Tm2CuGe2O8 in Cm was studied in HSE06 hybrid DFT (remark: 4f moments left out), where its total magnetic moment per atom equals 0.0 μ_B/atom.

Within HSEsol, VP4 (vanadium tetraphosphide) in #15 is found to have a calculated band-gap energy of 1.0 eV.

When CuAlSe2 (I-42d) is measured, the band gap is 2.65 eV (chalcopyrite, 110 K). chalcopyrite copper aluminum diselenide was studied in DD-RSH-CAM with spin-orbit coupling, where its calculated band-gap energy equals 3.0 eV.

Within the study of doping limits (r2SCAN, against HSE06's band edges), LiGaO2 (lithium gallate) in #33 is found to have an n-type Fermi-level pinning position below the conduction band edge of -0.41 eV and a p-type pinning level E_pin − E_VBM of 1.35 eV.

KAuS in Cmcm was studied in HSE06 hybrid DFT, where its calculated minimum vertical gap between the valence and conduction bands equals 3.25 eV.

the iron silicide Fe2Si3 in #164 was studied in r2SCAN meta-GGA, where its ΔE_f equals -0.2 eV per atom.

the thorium manganese germanide ThMn2Ge2 in #139 was studied in r2SCAN meta-GGA, where its compression modulus equals 98 GPa.

D0a MoNi3 was studied in r2SCAN meta-GGA, where its calculated band-gap energy equals 0.0 eV.

Within r2SCAN meta-GGA, the Sc-Ir-Ga compound Sc3Ir4Ga8 in #225 is found to have a total magnetic moment per atom of 0.0 μ_B/atom.

Within r2SCAN meta-GGA, a neutral N vacancy in AlTiN2 in P4/mmm (N-rich) is found to have a formation energy of 3.2 eV.

the Ba-Pt-Au compound Ba2PtAu in #38 was studied in r2SCAN meta-GGA, where its V/N equals 32 Å³/atom.

The (101) surface of Y-Pt-Al compound YPt3Al2 in #74 was studied in the study of a molecule's splitting in DFT (r2SCAN, on a path from the gas that only a learned potential relaxed) (remark: on (101)), where its H2S dissociation barrier starting from the gas-phase molecule at the r2SCAN level equals 0.00 eV.

In the lab, CaSi2 (6-layer polytype, R-3m) shows a formation enthalpy of -113.4 kJ/mol (powder, 298 K, Knudsen effusion mass spectrometry and microbalance). Within r2SCAN meta-GGA, 3R-calcium disilicide in #166 is found to have a ΔE_f of -0.4 eV per atom.

Experiment gives Mg3V2O8 (Cmce) a density of 3.473 g/cm³ (orthorhombic, calculated crystallographic density). Mg3V2O8 (magnesium orthovanadate) in #64 was studied in r2SCAN+rVV10, where its calculated density equals 3.55 g cm⁻³, its decomposition energy (negative if stable) equals -30 meV per atom and its cohesive energy of the solid equals 5.81 eV per atom.

Within G₀W₀@r2SCAN, the bismuth scandium sulfide BiSc3S6 in #11 (start: r²SCAN) is found to have a min. E_g^dir (G0W0, r2SCAN start) of 2.76 eV and a difference between the direct and fundamental band gaps (G0W0 from r2SCAN) of 0.03 eV.

clinopyroxene CaZnGe2O6 in C2/c was studied in a search for surface states (r2SCAN) (remark: may differ on a face or cut of like energy), where its calculated energy depth to which empty surface states extend into the bandgap equals 0.00 eV, its calculated extent of occupied surface states into the band gap equals 0.18 eV and its calculated portion of the bandgap spanned by surface states equals 0.18 eV.

Within r2SCAN meta-GGA, the (100) surface of Sr2IrO4 in I4/mmm is found to have a surface energy γ of 1.0 J/m^2.

Ag8Zn4In in P-43m was studied in r2SCAN meta-GGA, where its shear modulus of elasticity equals 23 GPa and its modulus of elasticity in tension equals 64 GPa.

the lithium vanadium arsenide Li7VAs4 in #15 was studied in r2SCAN meta-GGA, where its ΔE_f equals -0.8 eV per atom.

Au8TaO4(AsO4)7 in #5 was studied in r2SCAN meta-GGA, where its calculated density equals 6.16 g cm⁻³, its decomposition energy (negative if stable) equals 34 meV per atom and its cohesive energy of the solid equals 3.91 eV per atom.

Within HSE06 hybrid DFT, InAsTe3 in #11 is found to have a total magnetic moment per atom of 0.0 μ_B/atom.

The (100) surface of PdAsS in #60 was studied in band alignment (HSE06, as a correction to r2SCAN+rVV10), where its CBM energy above the H⁺/H₂ level at pH 7 (HSE06) equals -0.60 eV, its VBM offset below the O₂/H₂O redox level at pH 7 (HSE06) equals 0.86 eV and its min(HER margin, OER margin) at pH = 7 (HSE06, most stable surface) equals -0.60 eV.

Within r2SCAN meta-GGA, the Ti-Zn-Ga compound Ti5ZnGa3 in #193 is found to have a maximum local magnetic moment of 0.52 Bohr magnetons, a magnetization of 0.00 T, an abs((N_↑ − N_↓)/(N_↑ + N_↓)) at E_F of 0.00 % and a FM stabilisation energy against the most favourable competing order of -6 meV per magnetic atom.

Within r2SCAN+rVV10, the (110) surface of zinc-blende magnesium selenide (atoms: as cut) is found to have a semilocal IP of 5.54 eV and a semi-local DFT electron affinity (EA) of 2.21 eV.